trigonal Se4Te2W3 [P3m1]
functional: r²SCAN+rVV10
net magnetic moment μ: 0.0 μ_B/atom

Al4SiC4 [Pnma]
functional: HSE06 hybrid DFT
calculated band gap: 2.0 eV
expt.: Al4SiC4 (hexagonal wurtzite-type Al4SiC4, P63mc): band gap 2.5 eV (phase modulated spectroscopic ellipsometry)

orthorhombic CoNi2Ta [Cmcm]
functional: r2SCAN meta-GGA
ΔEf: -0.3 eV per atom

tetragonal AuB2Cr2 [I-4m2]
functional: r2SCAN meta-GGA
volume per atom: 10 Å³/atom

monoclinic CuKO12U2V2 [Pc]
functional: r2SCAN meta-GGA
ΔEf: -2.7 eV per atom

cubic In3PbPt2 [Pn-3m]
functional: GGA-PBEsol
net magnetic moment μ: 0.0 μ_B/atom

orthorhombic Cd6GeTe8 [Imm2]
functional: r²SCAN+rVV10
volume per atom: 34 Å³/atom

orthorhombic AsS3Sb [Pnma], (001) face
functional: r²SCAN+rVV10
VBM depth below vacuum: 5.7 eV

trigonal Ba3N12Zr8 [P-3m1]
functional: r2SCAN meta-GGA
net magnetic moment μ: 0.0 μ_B/atom

HoNi6Pt24Pb [P4/mmm]
functional: r2SCAN meta-GGA
ΔEf: -0.2 eV per atom

triclinic Hf8O15 [P1], (100) face
functional: r2SCAN meta-GGA
surface energy per unit area: 1.4 J m⁻²

monoclinic CaN16O24UZr22 [Pm]
functional: r²SCANh
calculated band gap: 3.1 eV

rhombohedral Cl2F2O13Y6Zr3 [R-3m]
functional: r²SCAN+rVV10
ΔEf: -3.8 eV per atom

Gd3Al5O12 garnet
functional: r²SCAN+U, at the ground state's structure
estimated energy separation from the Ce³⁺ 5d state to the conduction band minimum: 0.35 eV

perovskite O3RbU
functional: r2SCAN meta-GGA
ΔEf: -3.2 eV per atom
expt.: formation enthalpy -1521 kJ/mol (298.15 K, solution calorimetry)

chalcopyrite silver gallium selenide
functional: HSE06 hybrid DFT
calculated minimum direct band gap: 1.44 eV
expt.: band gap 1.76 eV (powder, room-temperature reflectance)

tetragonal AgLa6Sb5 [I4/mmm]
functional: r2SCAN meta-GGA
bulk modulus K: 56 GPa

SrCaGaTaO6 [Pc]
functional: HSE06 hybrid DFT
calculated band gap: 6.0 eV

orthorhombic CsCuHfS4Zn [Ama2], P_S defect
functional: the study of a defect (r²SCAN+rVV10, along one configuration coordinate)
room-temperature spectral width of the acceptor emission: 0.26 eV
defect electron-phonon coupling strength (Huang-Rhys S): 6.7

tetragonal As3SiZr2 [P-4m2]
functional: r²SCAN+rVV10
volume per atom: 18 Å³/atom

orthorhombic Al12Cd4PbS21 [Fmm2]
functional: r²SCAN+rVV10
calculated band gap: 1.8 eV

monoclinic ordered Na0.5Li0.5Zn2Ta2F15 [P2/c]
functional: HSE06 hybrid DFT
calculated band gap in the presence of spin-orbit coupling: 6.63 eV

tetragonal MnSbTa [I4/mmm]
functional: r2SCAN meta-GGA
bulk modulus K: 98 GPa

tetragonal Ba3CaNaS4Si [I-4]
functional: HSE06 hybrid DFT
calculated band gap: 2.1 eV